Simulation summary

| Compound | Space group | System | Functional | Remark | Result | experiment |
|---|---|---|---|---|---|---|
| Rh3AsP | I212121 | +2.4% biaxial strain in the (100) plane, other dimensions held | HISS | - | calculated band gap 0.00 eV | - |
| Ni₆SiGa | No. 123 | - | DFT-r2SCAN | - | calculated band gap 0.00 eV | - |
| SnSrNaK | No. 216 | - | AM05 | - | hole mass (harmonic mean over directions) 0.254 m_e | - |
| Sn₂BaS₃ | No. 164 | - | PET-MAD-S 1.6 (machine-learned potential) | without LO-TO splitting | highest zone-center phonon frequency 240 cm⁻¹ | - |
| IrNaRb₂O₆ | No. 225 | - | DFT-r2SCAN | doubtful | hole mass (harmonic mean over directions) 3.008 m_e | - |
| Ag₂LiSbS₄ | No. 82 | -0.5% [110] uniaxial strain | DFT-r2SCAN | - | lowest optical phonon at the zone centre (negative if imaginary) 27.65 cm⁻¹ | - |
| Cr₂MnSe₄ | No. 2 | - | DFT-PBEsol | - | formation energy -0.46 eV per atom | - |
| Hg₂Pb₂SeTe₃ | No. 166 | - | DFT-r2SCAN | - | density 8.807 g/cm³; mean distance to the nearest neighbour 3.081 Å; lattice constant a 4.402 Å; lattice constant c 43.05 Å; mean distance from the Hg site to its 6 nearest neighbours 3.018 Å | - |
| Al₈Ag₂RhTi | No. 89 | - | MS0 | - | density of states within about 0.4 eV of the Fermi level 0.434 states/eV per atom | - |
| Al₄AgNi₂Ru | No. 123 | - | DFT-HSE06 | - | bulk modulus 162 GPa | - |
| Sn₂CaK₂S₄ | No. 12 | - | DFT-PBEsol | - | transverse speed of sound in a polycrystal 1.931 km/s; elastic Debye temperature 205.8 K | - |
| lanthanum dibromide (LaBr₂) | No. 160 | (0001) biaxial strain, ε = -1.2% | optB88-vdW | - | volume 33.1 Å³ per atom | unstrained LaBr2 (P63/mmc): volume = 33.71 Å³/atom (diffraction) |
| Ga₅N₂AsSb₂ | No. 160 | - | DFT-r2SCAN | - | lowest optical phonon at the zone centre (negative if imaginary) 34.73 cm⁻¹ | - |
| emplectite (BiCuS₂) | - | -0.8% [001] uniaxial strain | sX-LDA | - | calculated smallest direct gap 1.415 eV | unstrained BiCuS2 (Pnma): band gap = 1.65 eV |
| Zr2HgN | Cmcm | - | PET-OMat-S (machine-learned potential) | - | volume 17.1 Å³ per atom | - |
| AlGaIn₂Te₄ | No. 5 | - | PET-MAD-S 1.6 (machine-learned potential) | - | lowest optical phonon at the zone centre (negative if imaginary) 29.63 cm⁻¹ | - |
| Mg₃HgS₂Te₂ | No. 156 | - | DFT-HSE06 | - | mean electron effective mass 0.18 electron masses | - |
| strontium nitride fluoride (Sr₂NF) | No. 227 | - | DFT-PBEsol | - | formation energy -1.92 eV per atom | - |
| YSH | No. 187 | (11-20) biaxial strain, ε = -1.6% | DFT-PBEsol | - | energy relative to the unstrained cell 5.676 meV/atom; mean in-plane stress, positive in tension -3.886 GPa | - |
| MoMgN₂ | No. 194 | (11-20) biaxial strain, ε = +1.6% | rMGGAC | - | calculated smallest direct gap 1.745 eV | - |
| Zn₂ScLa | No. 225 | - | DFT (LDA) | - | volume 21.3 Å³ per atom | - |
| AgLaMg₄ | No. 123 | - | DFT-PBEsol | - | volume 23.0 Å³ per atom | - |
| Ti₄PN₂S | No. 187 | - | DFT-PBEsol | - | elastic constant C33 380.6 GPa; elastic constant C44 177.2 GPa; Poisson's ratio (Hill average) 0.227; longitudinal speed of sound in a polycrystal 8.879 km/s; transverse speed of sound in a polycrystal 5.280 km/s; elastic Debye temperature 764.7 K | - |
| ZrWS3Te | P3m1 | - | DFT-r2SCAN | - | density of states within about 0.2 eV of the Fermi level 0.452 states/eV per atom | - |